DFT results

SbS (space group P63mc, no. 186) by r²SCAN+D3(BJ) → cell volume per atom 28 Å³/atom
YTiCu6 (space group Pmm2, no. 25) by GGA-PBEsol → cell volume per atom 14 Å³/atom
Ta4Ru2CoCu (space group Amm2, no. 38) by r²SCAN → cell volume per atom 15 Å³/atom
Al (space group Fm-3m, no. 225) by PET-MAD-S 1.6 (machine-learned potential) → cell volume per atom 16 Å³/atom [measured: volume = 16.60 Å³/atom (diffraction)]
Pb2CoNbO6 (space group Fm-3m, no. 225) by rSCAN (remark: doubtful: the cells may be in different spin or electronic states, so their differences needn't come from the stated change) → cell volume per atom 12 Å³/atom
Cs3K3P2 (space group R-3m) by r²SCAN → cell volume per atom 49 Å³/atom
BaPdAuGa (space group R3m, no. 160) by SevenNet-0 (machine-learned potential) → cell volume per atom 25 Å³/atom
ZrTiS4 (space group P2/m, no. 10), +1.5% biaxial strain in the (100) plane by DFT-LDA → cell volume per atom 20 Å³/atom
BaSnBi2 (space group Cmcm, no. 63), +1% biaxial strain in the (100) plane by GGA-PBEsol → cell volume per atom 34 Å³/atom
CsRbOsO4 (space group I-4, no. 82) by BLYP → cell volume per atom 29 Å³/atom
CO2 (space group Pa-3, no. 205), at 1.5 GPa by PET-OMAD-S+D3(BJ) (machine-learned potential) → cell volume per atom 13 Å³/atom [measured: CO2 (Pa-3) at ambient pressure: volume = 14.82 Å³/atom (150 K, diffraction)]
Fe2Pt (space group C2/m, no. 12), at 6 GPa by GGA-PBEsol → cell volume per atom 12 Å³/atom
AlInS2 (space group R3m, no. 160) by DFT-LDA → cell volume per atom 19 Å³/atom
Hg8SeTe7 (space group Fmm2, no. 42) by GGA-PBEsol → cell volume per atom 34 Å³/atom
B5P2AsSb2 (space group P1), P1 order with 44% unlike pairs by r²SCAN → cell volume per atom 14 Å³/atom
Fe6Co (space group R-3m), at 4.5 GPa by rVV10 → cell volume per atom 11 Å³/atom
Zr3Pt2Si4 (space group C2/m, no. 12), +1.5% biaxial strain in the (010) plane by PET-OMat-S (machine-learned potential) → cell volume per atom 17 Å³/atom
TiSn4 (space group Cmmm, no. 65) by HSE06+D3(BJ) → cell volume per atom 24 Å³/atom
TiNi (space group P4/nmm, no. 129) by DFT-LDA → cell volume per atom 13 Å³/atom [measured: TiNi (P21/m): volume = 13.64 Å³/atom (diffraction)]
Co2Cu3Ni3 (space group Pm, no. 6) by r²SCAN → cell volume per atom 11 Å³/atom
SnTe2 (space group P63mc, no. 186) by r²SCAN+D3(BJ) → cell volume per atom 32 Å³/atom
In2PAs (space group P3m1, no. 156) by GGA-PBEsol → cell volume per atom 22 Å³/atom
Y2SnTe4 (space group P-1, no. 2), P-1 order by r²SCAN → cell volume per atom 35 Å³/atom
Ta2O5 (space group C2/m, no. 12), +2.4% uniaxial strain along [100] by SevenNet-l3i5 (machine-learned potential) → cell volume per atom 19 Å³/atom [measured: unstrained Ta2O5 (Pmmm): volume = 12.73 Å³/atom (diffraction)]